In experiments on BaTiO3 (Pm-3m), the volume is 12.89 Å³/atom (diffraction).
Task: estimate the DFT-PBEsol result for cubic perovskite BaTiO3 (started as Pmmm).
Answer: V/N 13 Å³ per atom

Task: estimate the revTPSS result for TaWRu3Co3 (P4mm, no. 99) (-1.5% biaxial strain in the (001) plane).
Answer: V/N 13 Å³ per atom

Q: What does DFT-PBEsol give for In2GaAlSe6 (R3, no. 146)?
A: The V/N is 23 Å³ per atom.

Q: What does MACE-MPA-0 (machine-learned potential) give for SnGe (R-3m)?
A: The V/N is 30 Å³ per atom.